Calculated properties

WMoS4 (space group P-6m2, hexagonal) by rev-vdW-DF2 => average volume per atom 18.1 Å³ per atom
WRu2Co (space group P-6m2, hexagonal) by revPBE => average volume per atom 14.0 Å³ per atom
MoWB8 (space group Pmmm), 1 + 1 superlattice by WC => N(E) within ~0.4 eV of EF 0.101 states/eV per atom
TiMoSSe2Te (space group Pm), 2 + 2 superlattice by r²SCAN+D3(BJ) => mean interatomic distance between molybdenum and its 6 nearest neighbouring atoms 2.561 Å, mean interatomic distance between titanium and its 6 nearest neighbouring atoms 2.566 Å
Li2TaNbN2Cl2 (space group P-6m2, hexagonal), 3 + 3 superlattice by DFT (PBEsol) => N(E) within ~0.4 eV of EF 0.414 states/eV per atom
HfZrV2Re2 (space group Imm2, orthorhombic), 1 + 1 superlattice by DFT (PBE) => N(E) within ~0.4 eV of EF 0.627 states/eV per atom
InTe, 2D slab, two layers, turned 180°, Te over Te by DFT-LDA => adhesion energy between the two layers 0.069 J/m^2
AuCu3-type ThSn3 (space group Pm-3m) by r2SCAN meta-GGA => average volume per atom 26.7 Å³ per atom; vs experiment: volume 26.31 Å³/atom (diffraction)